* Sb₇AsF₄₀ [P1̄]: rev-vdW-DF2 average volume per atom 15 Å³ per atom
* Cu₃Ni₆Co₂ [R3̄m]: r2SCAN meta-GGA average volume per atom 11 Å³ per atom
* Pd5AuIn3 [P63/mcm]: DFT-LDA average volume per atom 16 Å³ per atom
* AlZnTi₂ [P4/mmm]: r2SCAN meta-GGA average volume per atom 16 Å³ per atom
* MoZnN₂ [P6₃mc]: r²SCAN+rVV10 average volume per atom 10 Å³ per atom
* SnTiO₄ [P4̄2₁m]: HSE06 hybrid DFT average volume per atom 11 Å³ per atom
* Ta5Si3F [P63/mcm]: r2SCAN meta-GGA average volume per atom 15 Å³ per atom
* GaCo₄Fe [C2/m]: r2SCAN meta-GGA average volume per atom 11 Å³ per atom
* Fe6CoGa [P4/mmm]: r2SCAN meta-GGA average volume per atom 12 Å³ per atom
* Ca₂MnO₄ (dicalcium manganate) [I4₁/acd]: r2SCAN meta-GGA average volume per atom 11 Å³ per atom
* Ba7Ca(O2)8 [Cm]: PBE0 average volume per atom 16 Å³ per atom
* AlNb₃N [Cmcm]: r2SCAN meta-GGA average volume per atom 15 Å³ per atom
* OsNiO₄ [Cmmm]: r2SCAN meta-GGA average volume per atom 10 Å³ per atom
* Pt₇TiSr₂As₃ [I4̄m2]: r2SCAN meta-GGA average volume per atom 19 Å³ per atom
* GaNi₃Ge₂ [P6/mmm]: r2SCAN meta-GGA average volume per atom 14 Å³ per atom
* Ca17PbGa18Se18S27 [P3m1]: vdW-DF-cx average volume per atom 24 Å³ per atom
* SnHgAg₂Se₃S [P1]: r²SCAN+rVV10 average volume per atom 26 Å³ per atom
* Hf3Cu4Si4 [Immm]: r2SCAN meta-GGA average volume per atom 14 Å³ per atom
* cherepanovite (rhodium monoarsenide): r²SCAN+rVV10 average volume per atom 15 Å³ per atom [observed: volume = 15.09 Å³/atom (diffraction)]
* TiZr₂N [R3̄m]: r2SCAN meta-GGA average volume per atom 17 Å³ per atom
* Al₆Zr₁₀O [P3̄1m]: r2SCAN meta-GGA average volume per atom 19 Å³ per atom
* Ba2Mg17 [R-3m]: r2SCAN meta-GGA average volume per atom 27 Å³ per atom
* Ag2CdSiTe2Se2 [Fmm2]: r²SCAN+rVV10 average volume per atom 28 Å³ per atom
* Ag₄SiO₄ (silver orthosilicate) [P4₂/n]: r2SCAN meta-GGA average volume per atom 15 Å³ per atom [observed: volume = 14.75 Å³/atom (diffraction)]
* TaHf₁₅O₃₂ [P1]: r2SCAN meta-GGA average volume per atom 12 Å³ per atom
* W4Mo [R-3m]: r2SCAN meta-GGA average volume per atom 16 Å³ per atom
* Cu₅Y [F4̄3m]: r2SCAN meta-GGA average volume per atom 14 Å³ per atom [observed: Cu5Y (P6/mmm): volume = 14.81 Å³/atom (diffraction)]
* K2Ca2Si2O7 [P-31m]: r²SCAN+rVV10 average volume per atom 13 Å³ per atom
* PdSrSi [P2₁3]: r2SCAN meta-GGA average volume per atom 23 Å³ per atom
* Y5Ni2Bi [I4/mcm]: r²SCAN+rVV10 average volume per atom 25 Å³ per atom
* Sc5Se3 [Pnma]: r2SCAN meta-GGA average volume per atom 20 Å³ per atom
* CuK₅As₂ [P6₃/mmc]: r²SCAN+rVV10 average volume per atom 33 Å³ per atom [observed: volume = 29.38 Å³/atom (diffraction)]